{"formula": "TaPt4S7Se3", "sg": "P3m1, trigonal", "case": "+6.75% shear strain between [1-100] and [0001]", "xc": "TM", "average DOS within approximately ±0.4 eV of the Fermi level [states/eV per atom]": 0.199}
{"formula": "ordered In0.8Al0.2P0.2Sb0.8", "sg": "R3m, rhombohedral", "xc": "PET-OMat-S (machine-learned potential)", "modulus of rigidity (Hill average) [GPa]": 19.34, "polycrystalline Young's modulus (Hill) [GPa]": 50.17, "elastic modulus C11 [GPa]": 68.30, "elastic modulus C12 [GPa]": 30.44, "elastic modulus C13 [GPa]": 22.64, "elastic modulus C33 [GPa]": 83.91}
{"formula": "HfSi3C4", "sg": "Amm2, orthorhombic", "case": "Amm2 order", "xc": "evGW0@r2SCAN", "calculated electronic band gap [eV]": 1.56}
{"formula": "Ba2SrFeSe6", "sg": "I4/m, tetragonal", "xc": "r2SCAN", "calculated electronic band gap [eV]": 0.61}
{"formula": "Bi2STe2", "sg": "P2/m, monoclinic", "xc": "r2SCAN+D3(BJ)", "calculated electronic band gap [eV]": 0.70, "experimental value": "Bi2STe2 (R-3m): band gap = 0.22 eV (polycrystal, from the Seebeck coefficient against temperature)"}
{"formula": "Pb2GeCl6", "sg": "R-3m", "xc": "rVV10", "volumetric mass density [g/cm3]": 4.419, "⟨dNN⟩ [Å]": 2.873, "a-axis length [Å]": 4.231, "c-axis length [Å]": 50.89, "mean Cl-site bond distance (CN = 3) [Å]": 2.874}
{"formula": "KBa2O6I", "sg": "R-3, rhombohedral", "case": "+0.8% uniaxial strain along [11-20]", "xc": "HSE06", "volumetric mass density [g/cm3]": 5.446, "⟨dNN⟩ [Å]": 2.106}
{"formula": "Sc2AgGa2", "sg": "P4/mbm, tetragonal", "xc": "r2SCAN", "calculated electronic band gap [eV]": 0.00}